First-principles data

HSE06 run on AlF6LiRb2 (P-3m1) (remark: without LO-TO splitting) finished: highest zone-center phonon frequency = 689 cm-1
mBEEF run on AgHfTi (P4/nmm) finished: formation energy = -0.07 eV/atom
r2SCAN run on LaAg2Al2 (I4/mmm) finished: volume = 21.5 Å³/atom
r2SCAN run on AsBiCd2KNa (Imm2) finished: mean distance from As to its 4 nearest neighbours = 2.807 Å
GW (G0W0 from r2SCAN) run on AuBa2Sb (R-3m) finished: calculated smallest direct gap = 1.490 eV
HSE06 run on Co3Cu (I4/mmm) finished: net magnetic moment = 1.49 μB/atom
r2SCAN run on CY5 (C2/m) finished: density of states within about 0.4 eV of the Fermi level = 1.150 states/eV per atom
LDA run on BeGe2N4Zn (I-4), 4.5 GPa finished: calculated smallest direct gap = 2.666 eV
r2SCAN run on Br3ClCsCu2Tl (P1), (001)-plane biaxial strain: -1.2% (remark: without LO-TO splitting) finished: highest zone-center phonon frequency = 354 cm-1
MACE-MPA-0 (machine-learned potential) run on NiSnF6 (R-3), at 10 GPa finished: volume = 11.4 Å³/atom; vs observed: NiSnF6 (R-3) at ambient pressure: volume = 13.18 Å³/atom (diffraction)
r2SCAN run on N4TaTi2Zr (I4/mmm), using the Ti2TaNbN4 cell parameters finished: phonon-limited resistivity at 300 K = 26.1 μΩ cm
optB88-vdW run on LiS8 (P-1), 6 GPa finished: lowest optical phonon at the zone centre (negative if imaginary) = 82.10 cm⁻¹
PET-OMat-S (machine-learned potential) run on CoNbPd (Imm2) (remark: doubtful) finished: lowest optical phonon at the zone centre (negative if imaginary) = 141.2 cm⁻¹
r2SCAN run on InGaSSe2 (Cc), -1.5% biaxial strain in the (010) plane, other dimensions held finished: static dielectric constant = 10.9
LDA run on AsBa2Cd4P2Sb (I4mm), using the Ba2Ca4P2SbAs cell parameters finished: density of states within about 0.2 eV of the Fermi level = 0.353 states/eV per atom
PBEsol run on Al4AsB2Sb5 (P3m1) finished: shear modulus (Hill average) = 35.23 GPa, Young's modulus (Hill average) = 89.47 GPa, elastic constant C11 = 109.3 GPa, elastic constant C12 = 40.55 GPa, elastic constant C13 = 35.07 GPa, elastic constant C33 = 146.4 GPa